Simulation summary

Rb3Mg4Au3Sb2O12 (C2/m) by a hybrid's calculation of manganese's light (HSE06 ΔSCF on r2SCAN+U's structure, scaled to measurement) → energy of Mn²⁺'s emission 1.61 eV
Li2Ag4Ca3Mg3F18 (P4/mmm), ion: Mn2+ by a hybrid's calculation of manganese's light (HSE06 ΔSCF on r2SCAN+U's structure, scaled to measurement) → energy of Mn²⁺'s emission 2.23 eV
Ba2SrMgTa2O9 (P63/mmc) by a hybrid's calculation of manganese's light (HSE06 ΔSCF on r2SCAN+U's structure, scaled to measurement) → energy of Mn²⁺'s emission 1.62 eV
Sr2La2Mg2TaSbO12 (P21) by a hybrid's calculation of manganese's light (HSE06 ΔSCF on r2SCAN+U's structure, scaled to measurement) → energy of Mn²⁺'s emission 1.73 eV
ilmenite-type MgSnO3 (R-3) by a hybrid's calculation of manganese's light (HSE06 ΔSCF on r2SCAN+U's structure, scaled to measurement) → energy of Mn²⁺'s emission 1.94 eV
CaZr(AsO4)2 (I-4m2) by a hybrid's calculation of manganese's light (HSE06 ΔSCF on r2SCAN+U's structure, scaled to measurement) → energy of Mn²⁺'s emission 2.41 eV
CsMgTeBr (P-42m) by a hybrid's calculation of manganese's light (HSE06 ΔSCF on r2SCAN+U's structure, scaled to measurement) → energy of Mn²⁺'s emission 2.25 eV
scheelite SrWO4 (I41/a) by a hybrid's calculation of manganese's light (HSE06 ΔSCF on r2SCAN+U's structure, scaled to measurement) → energy of Mn²⁺'s emission 2.35 eV
Zn5SbO7F (Cm) by a hybrid's calculation of manganese's light (HSE06 ΔSCF on r2SCAN+U's structure, scaled to measurement) → energy of Mn²⁺'s emission 2.47 eV
Mg3ZnO4 (I4/mmm) by a hybrid's calculation of manganese's light (HSE06 ΔSCF on r2SCAN+U's structure, scaled to measurement) → energy of Mn²⁺'s emission 1.65 eV
B1 magnesium sulfide by a hybrid's calculation of manganese's light (HSE06 ΔSCF on r2SCAN+U's structure, scaled to measurement) → energy of Mn²⁺'s emission 1.84 eV
MgBeF4 (I-4) by a hybrid's calculation of manganese's light (HSE06 ΔSCF on r2SCAN+U's structure, scaled to measurement) → energy of Mn²⁺'s emission 2.54 eV
Mg2ZnO3 (Pnma) by a hybrid's calculation of manganese's light (HSE06 ΔSCF on r2SCAN+U's structure, scaled to measurement) → energy of Mn²⁺'s emission 1.64 eV
CaTiTeO6 (P312) by a hybrid's calculation of manganese's light (HSE06 ΔSCF on r2SCAN+U's structure, scaled to measurement) → energy of Mn²⁺'s emission 2.43 eV
MgZn4S5 (P3m1) by a hybrid's calculation of manganese's light (HSE06 ΔSCF on r2SCAN+U's structure, scaled to measurement) → energy of Mn²⁺'s emission 1.88 eV
La2MgSnO6 (P21/c) by a hybrid's calculation of manganese's light (HSE06 ΔSCF on r2SCAN+U's structure, scaled to measurement) → energy of Mn²⁺'s emission 1.68 eV